1. Ba2ZrPbO6 [P4/mmm]: PBEsol theoretical energy gap 0.58 eV
2. bronze-phase TiO2, +1% strain applied along the [010] axis: PBE mean atomic volume 12.2 Å³/atom [experimental value: unstrained TiO2 (P42/mnm): volume 10.41 Å³/atom (diffraction)]
3. ordered Cd0.5Zn0.5 [Fd-3m]: PET-OMat-S (machine-learned potential) mean atomic volume 19.5 Å³/atom
4. AgIn2Sn [R3m]: SevenNet-l3i5 (machine-learned potential) (remark: without LO-TO splitting) highest optical phonon frequency at Γ 130 cm-1
5. SnGe3SSe3 [Pm]: rev-vdW-DF2 average electron effective mass 0.37 mₑ
6. PbZnTe2 [I4/mcm]: SevenNet-0 (machine-learned potential) mean atomic volume 29.7 Å³/atom
7. CoIrAgCu [P3m1]: MACE-MPA-0 (machine-learned potential) mean atomic volume 14.1 Å³/atom
8. WMo3N4 [P63mc], -2% biaxial strain in the (0001) plane: PBEsol mean atomic volume 9.6 Å³/atom
9. orthorhombic SiS2, ε_biax = +0.8% in the (001) plane: r²SCAN+D4 lowest zone-centre optic mode frequency (negative when imaginary) 72.79 cm-1, relative permittivity εr (electronic contribution, averaged over directions) 3.800, polarization-averaged long-wavelength refractive index 1.949
10. ErAs [Fm-3m]: PBEsol mean atomic volume 23.4 Å³/atom [experimental value: volume 23.54 Å³/atom (diffraction)]
11. Ca2HfSnO6 [I4/m]: HSE06@PBE theoretical energy gap 5.64 eV
12. FePb2TaO6 [Fm-3m], ε_biax = +2% in the (111) plane: PBEsol (remark: doubtful) maximum site-projected spin moment 4.005 μB, ΔE vs. the undeformed cell -43.91 meV per atom [experimental value: unstrained FePb2TaO6 (alloy, R3m): ordered moment 3.08 μB (for Fe, 10 K, neutron powder diffraction)]
13. YScTa2O8 [C2]: MACE-MPA-0 (machine-learned potential) (remark: without LO-TO splitting) highest optical phonon frequency at Γ 784 cm-1
14. NaLiMn4S8 [F-43m], at a pressure of 5 GPa: PBEsol unit cell dimension a 9.708 Å, density 3.675 g/cm3, avg. NN distance rNN 2.292 Å, shortest bond length from S to its first coordination sphere 2.279 Å, d_max from S to its first coordination shell 2.401 Å, relative change in volume ΔV/V0 -5.721 %
15. PdAs2S6 [C2/m]: rev-vdW-DF2 density 4.182 g/cm3, avg. NN distance rNN 2.286 Å, unit cell dimension a 10.68 Å, b-axis lattice constant 3.590 Å, c 9.655 Å, conventional unit cell angle β 105.7 degrees
16. Pb2CuTeO6 [I4/m], +2% biaxial strain in (001), no Poisson relaxation: HSE06 theoretical energy gap 2.66 eV
17. Si4C3Ge [Amm2]: LAK theoretical energy gap 0.00 eV
18. TaWS2Se2 [P3m1]: LDA+SOC electronic density of states near the Fermi level (within about 0.2 eV) 0.409 states/eV per atom
19. Al2O3 [R-3], +2% strain applied along the [0001] axis: r²SCAN theoretical direct gap Eg,dir 6.645 eV [experimental value: unstrained Al2O3 (α, R-3c): band gap 8.8 eV (direct)]
20. HfZr2CN2 [C2/m], ε_biax = +1% in the (001) plane: PBEsol unit cell dimension a 16.96 Å, b-axis lattice constant 3.268 Å, c 5.581 Å, density 9.148 g/cm3, avg. NN distance rNN 2.274 Å, shortest bond length from Hf to its first coordination sphere 2.252 Å
21. CaZn2Sb2 [P-3m1], +1.5% biaxial strain in the (0001) plane: PBE theoretical energy gap 0.00 eV [experimental value: unstrained CaZn2Sb2 (P-3m1): band gap 0.26 eV (polycrystal, thermal gap from the Seebeck maximum)]
22. MgCuPBr [P4/mmm]: r²SCAN mean atomic volume 18.4 Å³/atom
23. Tl2BiSbS4 [C2/m]: PET-OMAD-S (machine-learned potential) (remark: without LO-TO splitting) highest optical phonon frequency at Γ 238 cm-1
24. Ba2ZrTiO6 [P4/mmm], +1% strain applied along the [001] axis: PBEsol unit cell dimension a 4.096 Å, c 8.222 Å, density 6.135 g/cm3, avg. NN distance rNN 2.180 Å, shortest bond length from O to its first coordination sphere 1.958 Å, d_max from O to its first coordination shell 2.153 Å
25. Ga3P2As [P3m1], +3% shear strain between [11-20] and [0001]: GLLB-SC direction-averaged hole mass mh (harmonic mean) 0.206 mₑ
26. CoCuAl2 [P4/mmm], -1.5% strain applied along the [100] axis: PBE electronic density of states near the Fermi level (within about 0.2 eV) 0.375 states/eV per atom, average electron speed at the Fermi level 5.743 10⁵ m/s, spin polarization near EF 3.61 %, maximum site-projected spin moment 0.499 μB, ΔE vs. the undeformed cell 1.283 meV per atom, σ (uniaxial, tension positive) -1.883 GPa
27. TiVO4 [I-4m2]: PBEsol unit cell dimension a 3.744 Å, c 9.373 Å, density 4.115 g/cm3, avg. NN distance rNN 1.910 Å, shortest bond length from V to its first coordination sphere 1.902 Å, d_max from V to its first coordination shell 1.927 Å
28. CoSi [Fm-3m]: PBEsol formation enthalpy 0.02 eV per atom [experimental value: CoSi (P213): formation enthalpy -100 kJ/mol, or -0.52 eV/atom (298 K)]
29. ordered Hf0.5Zr0.5S2, 2D form, biaxial strain ε∥ = +6%: PBE E_vac − E_CBM 5.00 eV
30. RbKNb2O6 [Amm2]: PBE mean atomic volume 13.9 Å³/atom
31. TiMoPt3Co3 [P-4m2]: MACE-MPA-0 (machine-learned potential) lowest zone-centre optic mode frequency (negative when imaginary) 101.5 cm-1
32. HTT La2NiO4: SCAN electronic density of states near the Fermi level (within about 0.2 eV) 0.267 states/eV per atom, spin polarization near EF -67.09 %, maximum site-projected spin moment 1.031 μB [experimental value: La2NiO4 (phase not stated): ordered moment 1.68 μB (for Ni, neutron diffraction)]